WMoC in Pca21 | DFT (PBEsol) | calculated band gap 0.00 eV
PtPd8 in I4/mmm, (001) surface, 3.9 Å film | HSE06 hybrid DFT | calculated band gap 0.00 eV
Mg2La3In in P4/mmm, (110) surface, 11.0 Å film | HISS | calculated band gap 0.00 eV
monoclinic HgInAu5AgMg4 in P2/m | r2SCAN+SOC | calculated band gap 0.00 eV
monoclinic Sr4SbBr5(010) slab in C2/m, 6.9 Å thick film | HISS | calculated band gap 0.99 eV
triclinic CoAuF6 in P-1 | HSE12 | calculated band gap 3.75 eV
wurtz-stannite SnCdAg2S4 | HSE06 hybrid DFT | calculated band gap 1.49 eV
In5NP3As in Cm, (010) surface, 4.0 Å film | r2SCAN meta-GGA | calculated band gap 2.00 eV
orthorhombic Pt4MoNb(110) slab in Pmmm, 4.5 Å thick film | WC | calculated band gap 0.00 eV
Cs2PdS2 in Cmc21 | HSE06 hybrid DFT | calculated band gap 2.23 eV
ReCr2O6 in P42/mnm, (100) surface, 9.0 Å film | r2SCAN meta-GGA | calculated band gap 0.00 eV
rhombohedral Al3GaBAs5(11-20) slab in R3m, 3.9 Å thick film | DFT (PBEsol) | calculated band gap 1.50 eV
cubic AuCo3N in Pm-3m | DFT-LDA | calculated band gap 0.00 eV
orthorhombic HgCu2SiS2Se2(110) slab in Fmm2, 5.6 Å thick film | PBEsol+D3(BJ) | calculated band gap 0.91 eV
orthorhombic In2CuLa(100) slab in Cmcm, 9.0 Å thick film | HSE06 hybrid DFT | calculated band gap 0.00 eV
tetragonal GaSb in I-4m2 | HSE06 hybrid DFT | calculated band gap 0.00 eV; vs observed: GaSb (zincblende, F-43m): band gap 0.81 eV (4 K)
trigonal FeRaLiF6(11-20) slab in P312, 8.0 Å thick film | HISS | calculated band gap 5.93 eV
orthorhombic Mg5Sb(100) slab in Cmmm, 6.6 Å thick film | HSE06 hybrid DFT | calculated band gap 0.00 eV
hexagonal BaKSb(11-20) slab in P6_3/mmc, 6.0 Å thick film | GW (G0W0@PBEsol) | calculated band gap 0.88 eV
NpN in Fm-3m | r2SCAN-L | calculated band gap 0.00 eV; vs observed: band gap 0 eV (NaCl type, metallic, no gap)
tetragonal Cu2MgGeSe4(100) slab in I-42m, 11.4 Å thick film | HISS | calculated band gap 1.80 eV
rhombohedral Ni2Se3 in R-3c | HSE06 hybrid DFT | calculated band gap 0.00 eV
cubic Pd2Yb in Fd-3m | r2SCAN meta-GGA (remark: 4f levels left out) | calculated band gap 0.00 eV
rhombohedral LuNa3Cl6(10-10) slab in R-3, 8.1 Å thick film | DFT (PBEsol) | calculated band gap 4.61 eV